Calculated properties

| Compound | Space group | System | Method | Remark | Result | experiment |
|---|---|---|---|---|---|---|
| quaternary Heusler CrFeCoGe | F-43m | - | MGGAC | doubtful | calculated band gap 0.0 eV | - |
| tetragonal BaPdGa3 intermetallic | I4mm | - | DFT-PBEsol | without LO-TO splitting | highest zone-center phonon 183 cm⁻¹ | - |
| tetragonal dinickel boride (Ni2B) | I4/mcm | uniaxial strain ∥ [001]: +1.2% | DFT-r2SCAN | - | calculated band gap 0.0 eV | unstrained Ni2B (I4/mcm): band gap = 0 eV (metallic, no gap) |
| trigonal strontium iridium rhodium oxide (SrIrRhO6) | P312 | - | MACE-MPA-0 (machine-learned potential) | - | volume 15 Å³ per atom | - |
| RuPt2Ag | P4/mmm | - | PET-OMAD-S (machine-learned potential) | - | lowest optical phonon at the zone centre (negative if imaginary) 88.88 cm⁻¹ | - |
| Sr2ScWS3O3 | Cm | - | DFT-PBEsol | - | volume 17 Å³ per atom | - |
| rhombohedral Na1 Se1 Te1 Y1 | R3m | - | vdW-DF-C09 | - | formation energy -1.6 eV per atom | - |
| Al3B3As4Sb2 | P3m1 | - | DFT-PBEsol | - | formation energy 0.1 eV per atom | - |
| hexagonal ZrPdSn intermetallic | P6_3/mmc | - | DFT-r2SCAN | - | calculated band gap 0.0 eV | - |
| tetragonal Cd2 S1 Se1 | P-4m2 | (1,1) superlattice | PBEsol+D3 | - | calculated band gap 0.9 eV | - |
| RbIrS2 | R-3m | - | TASK | - | calculated smallest direct gap 2.028 eV | - |
| Sn2Si2CGe3 | Amm2 | at 4 GPa | SCAN | - | calculated band gap 0.0 eV | - |
| cubic CaZnAg4 intermetallic | F-43m | - | rSCAN | - | calculated band gap 0.0 eV | - |
| cubic zirconium disulfide (ZrS2) | Fd-3m | - | WC | - | volume 23 Å³ per atom | - |
| Sn2GeSi7 | Imm2 | - | DFT-PBEsol | - | elastic Debye temperature 416.2 K | - |
| antiperovskite Cu3ZnN | - | - | DFT-PBEsol | - | density of states within about 0.2 eV of the Fermi level 0.435 states/eV per atom; shear modulus (Hill average) 38.63 GPa; Young's modulus (Hill average) 106.6 GPa; elastic constant C11 217.0 GPa; elastic constant C12 113.7 GPa; elastic constant C44 31.76 GPa | - |
| trigonal nickel copper germanide (Ni2Cu2Ge) | P-3m1 | - | DFT-PBEsol | - | bulk modulus 156 GPa | - |
| tetragonal sodium gallate (NaGaO2) | I-42d | -3% (100) biaxial strain | DFT-PBEsol | - | lowest optical phonon at the zone centre (negative if imaginary) 151.6 cm⁻¹; mean electronic relative permittivity 3.216; long-wavelength refractive index (mean over directions) 1.793 | - |
| tetragonal cesium potassium rubidium selenide (Cs2KRbSe2) | P-4m2 | - | MACE-MPA-0 (machine-learned potential) | - | bulk modulus 20 GPa | - |
| tetragonal iron aluminum gallium germanide (Fe2AlGaGe2) | P4mm | - | HISS | - | calculated band gap 0.0 eV | - |
| trigonal Al2 Ba1 Ga2 O8 Sr1 | P-3 | - | rMS-RPBEl | - | electron effective mass 0.39 electron masses | - |
| Cd3SeC3 | P-6m2 | - | SevenNet-l3i5 (machine-learned potential) | - | volume 17 Å³ per atom | - |
| B20 CoSi | P213 | +2.4% uniaxial strain along [110], other dimensions held | DFT-r2SCAN | - | lowest optical phonon at the zone centre (negative if imaginary) 188.3 cm⁻¹ | - |
| tetragonal Ca1 Ge1 Ni4 P2 | P4/mmm | - | DFT (LDA) | - | density of states within about 0.2 eV of the Fermi level 0.607 states/eV per atom | - |
| cubic MnCoNiZn intermetallic | F-43m | - | DFT-PBEsol | - | magnetic moment 1.0 μB per atom | - |
| tetragonal Ba1 F1 Na1 Se1 | P4/nmm | - | DFT-r2SCAN | doubtful | birefringence (extraordinary less ordinary index) -0.085 | - |
| trigonal Hf2 Se4 Te2 Zr1 | P3m1 | same cell size and shape as ZrPt2Se4Te2 | HSE06+D3(BJ) | - | calculated band gap 0.0 eV | - |
| tetragonal Mg1 Na2 Se4 Si1 | I-42m | - | PET-OMAD-S (machine-learned potential) | - | lowest optical phonon at the zone centre (negative if imaginary) 50.65 cm⁻¹ | - |
| C54 titanium disilicide | Fddd | -0.8% (100) biaxial strain | PET-OMat-S (machine-learned potential) | - | volume 14 Å³ per atom | unstrained TiSi2 (Fddd): volume = 14.14 Å³/atom (diffraction) |
| Nb6RhAu | Pm-3 | - | PET-OMAD-S (machine-learned potential) | - | bulk modulus 182 GPa | - |
| monoclinic Cu2In intermetallic | C2/c | - | DFT-r2SCAN | - | formation energy 0.1 eV per atom | Cu2In (η, P63/mmc): formation enthalpy = -24 kJ/mol |
| rhombohedral La1 O1 P1 Zn1 | R-3m | -4.5% [11-20] uniaxial strain, lateral dimensions fixed | DFT-PBEsol | - | calculated smallest direct gap 1.192 eV | unstrained La1 O1 P1 Zn1 (P4/nmm): band gap = 1.5 eV (approximate) |